Task: estimate the r²SCAN+rVV10 result for Sn3Ge4Si in C2.
Answer: a-axis lattice thermal conductivity at 300 K (r2SCAN, phonon BTE) 18.90 W m⁻¹ K⁻¹, phonon thermal conductivity along b at 300 K from r²SCAN Boltzmann transport calculations 17.97 W m⁻¹ K⁻¹, r2SCAN BTE lattice thermal conductivity along c at 300 K 18.31 W m⁻¹ K⁻¹, Λ at κ_cum/κL = 0.5 (r2SCAN phonon BTE, 300 K) 515.7 nm, average lattice thermal conductivity κL at 300 K without isotope scattering (Boltzmann transport equation, r2SCAN) 19.47 W m⁻¹ K⁻¹ and four-phonon (4ph) share of scattering among the phonons responsible for heat transport at 300 K from the Peierls–Boltzmann equation in r2SCAN 9.0 %

Q: What does DFT (r2SCAN) give for LiBe2AlS4 in Pna2_1?
A: The a-axis lattice thermal conductivity at 300 K (r2SCAN, phonon BTE) is 21.12 W m⁻¹ K⁻¹, the phonon thermal conductivity along b at 300 K from r²SCAN Boltzmann transport calculations is 27.52 W m⁻¹ K⁻¹, the r2SCAN BTE lattice thermal conductivity along c at 300 K is 28.93 W m⁻¹ K⁻¹, the Λ at κ_cum/κL = 0.5 (r2SCAN phonon BTE, 300 K) is 208.1 nm, the average lattice thermal conductivity κL at 300 K without isotope scattering (Boltzmann transport equation, r2SCAN) is 26.34 W m⁻¹ K⁻¹ and the four-phonon (4ph) share of scattering among the phonons responsible for heat transport at 300 K from the Peierls–Boltzmann equation in r2SCAN is 5.0 %.

Task: estimate the DFT (r2SCAN) result for YAl7N8 in Cm.
Answer: a-axis lattice thermal conductivity at 300 K (r2SCAN, phonon BTE) 39.45 W m⁻¹ K⁻¹, phonon thermal conductivity along b at 300 K from r²SCAN Boltzmann transport calculations 42.90 W m⁻¹ K⁻¹, r2SCAN BTE lattice thermal conductivity along c at 300 K 40.85 W m⁻¹ K⁻¹, Λ at κ_cum/κL = 0.5 (r2SCAN phonon BTE, 300 K) 123.3 nm, average lattice thermal conductivity κL at 300 K without isotope scattering (Boltzmann transport equation, r2SCAN) 41.02 W m⁻¹ K⁻¹ and four-phonon (4ph) share of scattering among the phonons responsible for heat transport at 300 K from the Peierls–Boltzmann equation in r2SCAN 2.0 %

Q: What does r²SCAN+rVV10 give for Zn5Te4S in Imm2?
A: The a-axis lattice thermal conductivity at 300 K (r2SCAN, phonon BTE) is 10.12 W m⁻¹ K⁻¹, the phonon thermal conductivity along b at 300 K from r²SCAN Boltzmann transport calculations is 7.91 W m⁻¹ K⁻¹, the r2SCAN BTE lattice thermal conductivity along c at 300 K is 9.05 W m⁻¹ K⁻¹, the Λ at κ_cum/κL = 0.5 (r2SCAN phonon BTE, 300 K) is 190.4 nm, the average lattice thermal conductivity κL at 300 K without isotope scattering (Boltzmann transport equation, r2SCAN) is 9.30 W m⁻¹ K⁻¹ and the four-phonon (4ph) share of scattering among the phonons responsible for heat transport at 300 K from the Peierls–Boltzmann equation in r2SCAN is 15.4 %.

Q: What does DFT (r2SCAN) give for La3Au3BiSb3 in C2?
A: The a-axis lattice thermal conductivity at 300 K (r2SCAN, phonon BTE) is 1.50 W m⁻¹ K⁻¹, the phonon thermal conductivity along b at 300 K from r²SCAN Boltzmann transport calculations is 1.48 W m⁻¹ K⁻¹, the r2SCAN BTE lattice thermal conductivity along c at 300 K is 1.48 W m⁻¹ K⁻¹, the Λ at κ_cum/κL = 0.5 (r2SCAN phonon BTE, 300 K) is 58.0 nm, the average lattice thermal conductivity κL at 300 K without isotope scattering (Boltzmann transport equation, r2SCAN) is 1.49 W m⁻¹ K⁻¹ and the four-phonon (4ph) share of scattering among the phonons responsible for heat transport at 300 K from the Peierls–Boltzmann equation in r2SCAN is 5.3 %.

Q: What does DFT (r2SCAN) give for monoclinic ZrO2 in P21/c?
A: The a-axis lattice thermal conductivity at 300 K (r2SCAN, phonon BTE) is 9.85 W m⁻¹ K⁻¹, the phonon thermal conductivity along b at 300 K from r²SCAN Boltzmann transport calculations is 11.65 W m⁻¹ K⁻¹, the r2SCAN BTE lattice thermal conductivity along c at 300 K is 9.04 W m⁻¹ K⁻¹, the Λ at κ_cum/κL = 0.5 (r2SCAN phonon BTE, 300 K) is 25.1 nm, the average lattice thermal conductivity κL at 300 K without isotope scattering (Boltzmann transport equation, r2SCAN) is 10.37 W m⁻¹ K⁻¹ and the four-phonon (4ph) share of scattering among the phonons responsible for heat transport at 300 K from the Peierls–Boltzmann equation in r2SCAN is 4.4 %.
As measured, it has a thermal conductivity of 7.1 W/(m K) (monoclinic, ceramic, 298 K, undoped).

Q: What does DFT (r2SCAN) give for Zn2Sc2O5 in R3m?
A: The a-axis lattice thermal conductivity at 300 K (r2SCAN, phonon BTE) is 11.79 W m⁻¹ K⁻¹, the phonon thermal conductivity along b at 300 K from r²SCAN Boltzmann transport calculations is 11.79 W m⁻¹ K⁻¹, the r2SCAN BTE lattice thermal conductivity along c at 300 K is 8.13 W m⁻¹ K⁻¹, the Λ at κ_cum/κL = 0.5 (r2SCAN phonon BTE, 300 K) is 32.6 nm, the average lattice thermal conductivity κL at 300 K without isotope scattering (Boltzmann transport equation, r2SCAN) is 10.75 W m⁻¹ K⁻¹ and the four-phonon (4ph) share of scattering among the phonons responsible for heat transport at 300 K from the Peierls–Boltzmann equation in r2SCAN is 9.0 %.

Q: What does r²SCAN+rVV10 give for Ag2InAlTe4 in I-4?
A: The a-axis lattice thermal conductivity at 300 K (r2SCAN, phonon BTE) is 1.48 W m⁻¹ K⁻¹, the phonon thermal conductivity along b at 300 K from r²SCAN Boltzmann transport calculations is 1.48 W m⁻¹ K⁻¹, the r2SCAN BTE lattice thermal conductivity along c at 300 K is 1.38 W m⁻¹ K⁻¹, the Λ at κ_cum/κL = 0.5 (r2SCAN phonon BTE, 300 K) is 79.9 nm, the average lattice thermal conductivity κL at 300 K without isotope scattering (Boltzmann transport equation, r2SCAN) is 1.45 W m⁻¹ K⁻¹ and the four-phonon (4ph) share of scattering among the phonons responsible for heat transport at 300 K from the Peierls–Boltzmann equation in r2SCAN is 29.0 %.

Q: What does DFT (r2SCAN) give for marcasite-type FeSe2?
A: The a-axis lattice thermal conductivity at 300 K (r2SCAN, phonon BTE) is 27.83 W m⁻¹ K⁻¹, the phonon thermal conductivity along b at 300 K from r²SCAN Boltzmann transport calculations is 25.30 W m⁻¹ K⁻¹, the r2SCAN BTE lattice thermal conductivity along c at 300 K is 29.49 W m⁻¹ K⁻¹, the Λ at κ_cum/κL = 0.5 (r2SCAN phonon BTE, 300 K) is 48.5 nm, the average lattice thermal conductivity κL at 300 K without isotope scattering (Boltzmann transport equation, r2SCAN) is 33.41 W m⁻¹ K⁻¹ and the four-phonon (4ph) share of scattering among the phonons responsible for heat transport at 300 K from the Peierls–Boltzmann equation in r2SCAN is 4.6 %.
As measured, it has a thermal conductivity of 7.96 W/(m K) (polycrystal, 99.7% dense, 300 K, less the electrons' part, laser flash).

Q: What does DFT (r2SCAN) give for Zn2GeSiN4 in P2_1?
A: The a-axis lattice thermal conductivity at 300 K (r2SCAN, phonon BTE) is 43.90 W m⁻¹ K⁻¹, the phonon thermal conductivity along b at 300 K from r²SCAN Boltzmann transport calculations is 53.07 W m⁻¹ K⁻¹, the r2SCAN BTE lattice thermal conductivity along c at 300 K is 46.09 W m⁻¹ K⁻¹, the Λ at κ_cum/κL = 0.5 (r2SCAN phonon BTE, 300 K) is 524.3 nm, the average lattice thermal conductivity κL at 300 K without isotope scattering (Boltzmann transport equation, r2SCAN) is 50.28 W m⁻¹ K⁻¹ and the four-phonon (4ph) share of scattering among the phonons responsible for heat transport at 300 K from the Peierls–Boltzmann equation in r2SCAN is 3.5 %.

Q: What does DFT (r2SCAN) give for InGa3N4 in Cmc2_1?
A: The a-axis lattice thermal conductivity at 300 K (r2SCAN, phonon BTE) is 73.09 W m⁻¹ K⁻¹, the phonon thermal conductivity along b at 300 K from r²SCAN Boltzmann transport calculations is 64.29 W m⁻¹ K⁻¹, the r2SCAN BTE lattice thermal conductivity along c at 300 K is 74.03 W m⁻¹ K⁻¹, the Λ at κ_cum/κL = 0.5 (r2SCAN phonon BTE, 300 K) is 392.4 nm, the average lattice thermal conductivity κL at 300 K without isotope scattering (Boltzmann transport equation, r2SCAN) is 76.87 W m⁻¹ K⁻¹ and the four-phonon (4ph) share of scattering among the phonons responsible for heat transport at 300 K from the Peierls–Boltzmann equation in r2SCAN is 4.0 %.
Experimentally, In0.25Ga0.75N (alloy, P63mc) has a thermal conductivity of 2.8 W/(m K) (film, 608 nm, 295 K, time-domain thermoreflectance).

Q: What does r²SCAN+rVV10 give for Cs4Zn2SnGeTe8 in F222?
A: The a-axis lattice thermal conductivity at 300 K (r2SCAN, phonon BTE) is 0.71 W m⁻¹ K⁻¹, the phonon thermal conductivity along b at 300 K from r²SCAN Boltzmann transport calculations is 0.30 W m⁻¹ K⁻¹, the r2SCAN BTE lattice thermal conductivity along c at 300 K is 0.29 W m⁻¹ K⁻¹, the Λ at κ_cum/κL = 0.5 (r2SCAN phonon BTE, 300 K) is 7.3 nm, the average lattice thermal conductivity κL at 300 K without isotope scattering (Boltzmann transport equation, r2SCAN) is 0.44 W m⁻¹ K⁻¹ and the four-phonon (4ph) share of scattering among the phonons responsible for heat transport at 300 K from the Peierls–Boltzmann equation in r2SCAN is 14.6 %.